{"compound": "NaTa3O8", "space_group": "P21/m", "expt.": "NaTa3O8 (Ibam): volume 11.05 Å³/atom (diffraction)", "method": "r2SCAN", "average volume per atom [Å^3/atom]": 15.5}